{"formula": "MnCoCdSi", "sg": "P4mm", "case": "(110) surface, 7.8 Å film", "xc": "r2SCAN+rVV10", "net spin moment [Bohr magnetons per atom]": 0.94}
{"formula": "C4 Ge3 Si7", "sg": "P1", "case": "neutral vacant Si site (Va_{Si}) (site 6 of 7), 28-atom cell", "xc": "GGA-PBEsol", "remark": "doubtful: the cell, or its vacuum, may be too small for this result", "near-Fermi-level density of states (DOS, window half-width ≈ 0.4 eV) [states/eV per atom]": 0.158}
{"formula": "Cr3Ge", "sg": "Pm-3n", "xc": "r²SCAN", "lattice constant a [Å]": 4.546, "expt.": "a = 4.63 Å (X-ray powder diffraction)"}
{"formula": "Ga2 Nb1 V2", "case": "(001)-oriented slab, about 10 Å thick ({110} on the underlying tetragonal axes)", "xc": "HSE12s", "net spin moment [Bohr magnetons per atom]": 0.71}
{"formula": "Al1 In1 O3", "sg": "R3", "case": "neutral vacant In site (Va_{In}) (3-fold site), 40-atom cell, from the pure elements", "xc": "HSE", "remark": "doubtful: it includes the strain energy of another functional's geometry", "formation enthalpy [eV]": 7.50}
{"formula": "Ga2 Ni1 Pt1 Sr1", "sg": "Cmme", "case": "Cu incorporated on the Ni sublattice (Cu_{Ni}), 1 in 6", "xc": "r2SCAN+SOC", "near-Fermi-level density of states (DOS, window half-width ≈ 0.4 eV) [states/eV per atom]": 0.489}
{"formula": "Al3 In1 N4", "sg": "Amm2", "xc": "M06-SX", "calculated E_gap [eV]": 3.66}
{"formula": "Bi3 O7 Si1", "sg": "P63", "case": "neutral vacant O site (Va_{O}) (1-fold site), 44-atom cell, from the pure elements", "xc": "DFT-LDA", "remark": "doubtful: it includes the strain energy of another functional's geometry", "formation enthalpy [eV]": 2.85}
{"formula": "Sr2CuO2ClBr", "sg": "I4mm", "case": "(100) surface, 9.8 Å film", "xc": "r²SCAN", "surface energy σ [J m-2]": 0.97}
{"formula": "ZnWO4", "sg": "P2/c", "case": "As substituting for Zn, 1 in 4", "xc": "r²SCAN", "substitution energy E_sub [eV]": 3.30}
{"formula": "Ca1 Ge1 Sr1", "sg": "P4/nmm", "xc": "SevenNet-l3i5 (machine-learned potential)", "stiffness matrix element C44 [GPa]": 9.05, "Poisson's ratio (Voigt–Reuss–Hill average)": 0.327, "polycrystalline longitudinal elastic wave velocity v_l [km/s]": 3.712, "S-wave velocity of the polycrystalline material [km/s]": 1.881, "elastic Debye temperature θ_D [K]": 197.2}
{"formula": "MnNi5", "sg": "P-62m", "case": "(10-10) surface, 7.4 Å film", "xc": "optB88-vdW", "near-Fermi-level density of states (DOS, window half-width ≈ 0.2 eV) [states/eV per atom]": 1.520, "spin polarization P close to the Fermi level [%]": -62.19, "highest spin magnetic moment among all atomic sites [Bohr magnetons]": 3.127}
{"formula": "(10-10)-oriented F6 Li1 Os1 surface", "sg": "R-3", "case": "4.6 Å film", "xc": "PBEsol+SOC", "remark": "doubtful: it includes the strain energy of another functional's geometry", "surface energy σ [J m-2]": 0.15}
{"formula": "(001)-oriented Au2 Pd1 Sn2 surface", "sg": "C2/c", "case": "6.6 Å film", "xc": "HISS", "calculated E_gap [eV]": 0.00}
{"formula": "Mo3 Se6 Te2 W1", "sg": "Pmm2", "case": "Br incorporated on the Te sublattice (Br_{Te}), 1 in 4", "xc": "r2SCAN+rVV10", "remark": "doubtful: it includes the strain energy of another functional's geometry", "substitution energy E_sub [eV]": 0.35}
{"formula": "Sc4SnC2Se", "sg": "P-6m2", "case": "neutral Sn-on-Se antisite, 32-atom cell, from the pure elements", "xc": "r²SCAN", "formation enthalpy [eV]": 4.21}
{"formula": "Fe2 Ga2 S5", "sg": "P63/mmc", "case": "two-dimensional structure, 2 layers", "xc": "r2SCAN+rVV10", "remark": "not the ground state", "spin polarization P close to the Fermi level [%]": -99.61, "highest spin magnetic moment among all atomic sites [Bohr magnetons]": 3.580}
{"formula": "SnPt2S2Se4", "sg": "Cm", "case": "neutral Sn-on-Pt antisite (next to 6 Se), 36-atom cell", "xc": "HSEsol", "calculated maximum bandgap in the neighbourhood of the Fermi energy [eV]": 1.081, "calculated HOMO-LUMO energy gap ΔE_HL [eV]": 1.081}
{"formula": "Al4 Cd1 P4 Se1", "sg": "R3m", "xc": "rev-vdW-DF2", "calculated maximum bandgap in the neighbourhood of the Fermi energy [eV]": 1.469, "calculated HOMO-LUMO energy gap ΔE_HL [eV]": 1.469}
{"formula": "C2 Si1 Ta1", "sg": "R3m", "case": "neutral Ta-on-Si antisite defect (Ta_{Si}), 28-atom cell, from the pure elements", "xc": "MACE-MPA-0 (machine-learned potential)", "formation enthalpy [eV]": -0.12}
{"formula": "Ag1 As1 K1 Rb1", "sg": "P21/m", "xc": "GGA-PBEsol", "theoretical density [g/cc]": 4.185, "⟨d_NN⟩ [Å]": 2.983, "lattice constant a [Å]": 6.328, "cell length b [Å]": 6.033, "c [Å]": 6.599, "lattice parameter β (conventional cell) [deg]": 104.5}
{"formula": "LaNiSb", "sg": "P63/mmc", "case": "Pb substituting for Sb, 1 in 8", "xc": "r²SCAN", "lattice constant a [Å]": 4.422, "c [Å]": 8.488, "average bond length at the dopant site (3 nearest neighbors) [Å]": 2.616, "per-atom volume change ΔV/V_0 [%]": 0.560}
{"formula": "ScPdCuNi3", "sg": "R3m", "xc": "DFT-LDA", "remark": "doubtful: it includes the strain energy of another functional's geometry", "mixing enthalpy with respect to F-43m ScPdNi4 and F-43m ScPdCu4 [meV/atom]": 9.538}
{"formula": "C2 Si3 Ta2 Zr4", "sg": "C2", "xc": "HSE03+SOC", "calculated E_gap [eV]": 0.00}
{"formula": "Al3 Ga1 In2 Sb6", "sg": "P1", "case": "neutral vacant Sb site (Va_{Sb}) (site 3 of 3), 36-atom cell, from the pure elements", "xc": "HSE", "remark": "doubtful: it includes the strain energy of another functional's geometry", "formation enthalpy [eV]": 3.45}
{"formula": "C2 Si1 Ta2 Ti1", "sg": "I4mm", "case": "neutral vacant Si site (Va_{Si}), 30-atom cell, from the pure elements", "xc": "HSE", "remark": "doubtful: it includes the strain energy of another functional's geometry", "formation enthalpy [eV]": 1.66}
{"formula": "Ca3 In1 Pt8", "sg": "Cm", "case": "Sc incorporated on the Ca sublattice (Sc_{Ca}) (next to 4 Ca and 12 Pt), 1 in 9", "xc": "HSE", "substitution energy E_sub [eV]": 0.02}
{"formula": "Hf1 Te3", "sg": "P21/m", "case": "Na incorporated on the Hf sublattice (Na_{Hf}), 1 in 8", "xc": "optB88-vdW", "near-Fermi-level density of states (DOS, window half-width ≈ 0.4 eV) [states/eV per atom]": 0.378}
{"formula": "NpO2F2", "sg": "R-3m", "xc": "HISS", "remark": "doubtful", "hole effective mass (harmonic mean over directions) [m₀]": 5.986}
{"formula": "A15 V3Ge", "sg": "Pm-3n", "case": "Rh incorporated on the vanadium sublattice (Rh_{V}), 1 in 24", "xc": "r²SCAN", "near-Fermi-level density of states (DOS, window half-width ≈ 0.4 eV) [states/eV per atom]": 1.022}
{"formula": "CuMn5S8", "sg": "I-4m2", "case": "Ge substituting for Mn (4-fold site), 1 in 10", "xc": "r²SCAN", "near-Fermi-level density of states (DOS, window half-width ≈ 0.4 eV) [states/eV per atom]": 0.390, "spin polarization P close to the Fermi level [%]": 94.46, "net μ_spin per cell [Bohr magnetons]": 26.97, "highest spin magnetic moment among all atomic sites [Bohr magnetons]": 4.193}
{"formula": "Ag6 Al1 Mg1", "sg": "P-6m2", "case": "neutral vacant Ag site (Va_{Ag}) (site 1 of 2), 24-atom cell", "xc": "HSE", "remark": "doubtful", "near-Fermi-level density of states (DOS, window half-width ≈ 0.4 eV) [states/eV per atom]": 0.271}